Task: estimate the PBEsol+D3 result for Cu2CdSiS4 (Ama2).
Answer: N(E) within ~0.4 eV of E_F 0.236 states/eV per atom

Q: What does SOGGA11 give for C6H18Cr2N12 (R-3) (uniaxially strained by +1.6% along [1-100]) (remark: doubtful)?
A: The average electron effective mass is 8.00 m0.

Q: What does HSE06+D3 give for C5H8Te3 (C2/c)?
A: The computed electronic band gap is 1.6 eV.

Task: estimate the r²SCAN+D3(BJ) result for Hg2SO4 (P2/c) (-0.8% uniaxial strain along [010]).
Answer: atomic volume 17 Å^3/atom
Measurements on unstrained Hg2SO4 (P2/c) find a volume of 16.59 Å³/atom (295 K, diffraction).

Task: estimate the SevenNet-l3i5 (machine-learned potential) result for Ru3Si4 (C2/m) (remark: without LO-TO splitting).
Answer: highest-frequency Γ mode without LO–TO splitting 462 cm^-1

Task: estimate the revTPSS result for MgHg2Be2S5 (I-4m2) (in the unit cell of MgHg2Be2Se5).
Answer: computed E_g^dir 1.137 eV

Q: What does PET-OMat-S (machine-learned potential) give for In4AlPSb4 (R3m)?
A: The single-crystal elastic constant C44 is 17.93 GPa, the ν_H is 0.297, the empirically estimated Vickers hardness is 2.920 GPa, the speed of sound (longitudinal, polycrystalline) is 3.651 km/s, the shear sound speed (polycrystalline) is 1.960 km/s and the Debye temperature from elastic wave velocities is 202.9 K.

Q: What does DFT-r2SCAN give for NiAs-type niobium monosulfide (at p = 7.5 GPa)?
A: The atomic volume is 15 Å^3/atom.
Experimentally, NbS (P63/mmc) at ambient pressure has a volume of 15.42 Å³/atom (diffraction).

Task: estimate the SCAN+rVV10 result for Nb4CrFeB4 (P4/m).
Answer: net magnetization 0.2 Bohr magnetons per atom

Task: estimate the MACE-MPA-0 (machine-learned potential) result for Mn3Ge (Pm-3n) (in the unit cell of Mo3Ge).
Answer: Voigt–Reuss–Hill shear modulus 38.54 GPa, Young's modulus (Voigt–Reuss–Hill average) 67.05 GPa, single-crystal elastic constant C11 65.24 GPa, single-crystal elastic constant C12 -6.02 GPa, single-crystal elastic constant C44 40.61 GPa and ν_H -0.130

Task: estimate the DFT-HSE06 result for rhombohedral BFO (R3c) (under biaxial strain of +2% in the (11-20) plane).
Answer: net magnetization 0.0 Bohr magnetons per atom
In experiments on BiFeO3 (perovskite), the saturation moment per atom is 0.01 μB (in a saturating field, 5 K, weak ferromagnetism of canted antiferromagnet, epitaxial film, SQUID magnetometry).

Task: estimate the r²SCAN+rVV10 result for CrSbBi (C2/m).
Answer: crystallographic density D_x 9.043 g/cm^3, average nearest-neighbor distance 2.786 angstrom, length of lattice vector a 4.428 angstrom, lattice constant b 4.428 angstrom, lattice parameter c 14.51 angstrom and conventional unit cell angle β 98.76 deg

Q: What does PET-MAD-S 1.6 (machine-learned potential) give for Ga3AlNSb3 (R3m)?
A: The enthalpy of formation is 0.0 eV per atom.

Q: What does MACE-MPA-0 (machine-learned potential) give for Mo2Sb3 (R-3c) (remark: without LO-TO splitting)?
A: The highest-frequency Γ mode without LO–TO splitting is 208 cm^-1.

Task: estimate the PET-OMat-S (machine-learned potential) result for In8Al2P8BiSb (Pm) (under biaxial strain of +2% in the (010) plane).
Answer: energy relative to the unstrained structure 7.489 meV per atom and average in-plane stress (tensile positive) 2.099 GPa

Q: What does DFT-r2SCAN give for SrCuCd2F8 (Cmmm)?
A: The atomic volume is 15 Å^3/atom.